First-principles data

Within r²SCAN, V substituting for Ti in Mg2ZrTiO6 [P4mm] (1 in 4) is found to have a substitution energy of 2.02 eV. Hf4ZnAlN2 [P-6m2] was studied in r²SCAN+SOC, where its density of states within about 0.4 eV of the Fermi level equals 0.295 states/eV per atom. Within HSE06+D3(BJ), As_Se (next to 3 Zr) in ZrSn3S6Se2 [P3m1] (site fraction 1/6) is found to have a calculated widest gap near the Fermi level of 0.627 eV and a calculated gap between filled and empty levels of 0.000 eV. The (001) surface plane of FePd3Au [C2/c] (thickness t = 4.5 Å) was studied in GGA-PBEsol, where its calculated band gap equals 0.00 eV. Cd_Mg (site 1 of 2) in Mg3Pt12Ge [P4/mmm] (site fraction 1/6) was studied in SG4 (remark: doubtful: it includes the strain energy of another functional's geometry), where its substitution energy equals 1.63 eV. Within PET-OMat-S (machine-learned potential), Ca2GeS4 [Fddd] is found to have a volume of 25.4 Å³ per atom. Cu_Ta in β-TaNO (site fraction 1/8) was studied in r²SCAN, where its net spin moment of the cell equals 2 μB and its largest spin moment on one atom equals 0.601 μB. Within GGA-PBEsol, Pb_Sn (site 4 of 5) in Sn5Ge3O8 [Pmm2] (site fraction 1/10) (remark: doubtful: it includes the strain energy of another functional's geometry) is found to have a substitution energy of 0.41 eV. Within r²SCAN+SOC, the (100) surface of SrScP [P4/nmm] (16.6 Å film) is found to have a density of states within about 0.2 eV of the Fermi level of 0.755 states/eV per atom. Ga_Sc in AlB2-type ScB2 (25% Ga doping) was studied in r²SCAN+D3(BJ), where its density of states within about 0.4 eV of the Fermi level equals 0.287 states/eV per atom. The (010) surface of AgBi2O3F [P21/m] (5.3 Å film) was studied in HSE06, where its ionization energy equals 5.95 eV. P_Ge in Sr4GeTeI2 [P2/m] (site fraction 1/4) was studied in GGA-PBEsol, where its substitution energy equals -1.49 eV. Within HSE06, the (11-20) surface plane of Pt2AgCu4 [R3m] (thickness t = 4.0 Å) is found to have a density of states within about 0.2 eV of the Fermi level of 0.417 states/eV per atom. The (100) surface plane of MgAuCu2 [I4/mmm] (thickness t = 3.9 Å) was studied in HSE06, where its calculated band gap equals 0.00 eV. Within r²SCAN, BaCaGa2Si2 [P6_3/mmc] is found to have a lattice constant a of 4.175 Å and a lattice constant c of 19.05 Å. MoRh2Co [I4/mmm] was studied in r²SCAN, where its lattice constant a equals 3.800 Å, its lattice constant c equals 7.471 Å, its density equals 11.10 g/cm³, its mean distance to the nearest neighbour equals 2.664 Å and its shortest distance between two atoms equals 2.664 Å. Within HSE06, the (001) surface plane of SnS [P4/nmm] (thickness t = 11.5 Å) is found to have a calculated smallest direct gap of 1.494 eV. When bulk SnS (orthorhombic layered Pmcn, Pnma) is measured, the smallest direct gap is 1.29 eV (300 K, polarised photoluminescence). Within N12, CaNi4Ga8 [C2/m] is found to have a density of states within about 0.4 eV of the Fermi level of 0.368 states/eV per atom. La2Ni2Ga [Cmmm] was studied in r²SCAN+rVV10, where its density of states within about 0.4 eV of the Fermi level equals 0.724 states/eV per atom. Within r²SCAN, an isolated sheet of MnCoNiSe3 [P2_1/m] (2-layer slab) (remark: doubtful) is found to have a density of states within about 0.2 eV of the Fermi level of 0.444 states/eV per atom, a spin polarisation near the Fermi level of 51.21 % and a largest spin moment on one atom of 3.804 μB. Neutral H_i in RuAgO3 [Pmmm] (30-atom cell, chemical potentials of the pure elements) was studied in MACE-MPA-0 (machine-learned potential), where its formation energy equals -0.51 eV. InGa3Al2N6 [C2] was studied in DSH, where its calculated widest gap near the Fermi level equals 3.573 eV and its calculated gap between filled and empty levels equals 3.573 eV. Within r²SCAN, Bi_Hf (3-fold site) in Hf8C4N [R-3m] (site fraction 1/16) is found to have a substitution energy of 4.28 eV. Within PBEsol+SOC, GdNbO4 [I41/a] is found to have a largest spin moment on one atom of 6.742 μB and a largest orbital moment on one atom, in size of 0.015 μB.